First-principles data

Formula & Space group & System & Theory & Remark & Calculated band gap [eV] & measured \\
\hline
RhCs$_{3}$F$_{6}$ & R-3, #148 & - & GGA-PBEsol & - & 2.13 & - \\
Li3GaP2O8 & C2/m & - & HSE & - & 6.32 & - \\
TlHCl$_{2}$ & R-3m, #166 & - & HSE & - & 4.64 & - \\
NbSe$_{2}$I$_{2}$ & C2/m, #12 & - & HSE06+D3 & - & 1.83 & - \\
CuRuHfSi$_{2}$ & I-4m2, #119 & - & HSE & - & 0.00 & - \\
Ir$_{7}$Fe & Fm-3m, #225 & at p = 5 GPa & AM05 & not the ground state & 0.00 & - \\
AlGaO$_{3}$ & R32, #155 & - & HSE & - & 6.03 & AlGaO3 (alloy, R-3c): band gap 6.45 eV (film, XPS energy-loss onset) \\
Cs2TaOCl5 & I4mm & - & HSE & - & 4.07 & - \\
Hg$_{2}$Cd$_{4}$Se$_{2}$TeS$_{3}$ & C2, #5 & at p = 2 GPa & GGA-PBEsol & - & 0.21 & - \\
Mg$_{2}$Sr$_{3}$BaAs$_{4}$ & Cm, #8 & - & HSE & - & 1.69 & - \\
ZnNiPtTi & I-4m2, #119 & [100] axis strained uniaxially by -0.75% & HSE & - & 0.00 & - \\
Hf$_{4}$P & Pm-3m, #221 & - & WC & - & 0.00 & - \\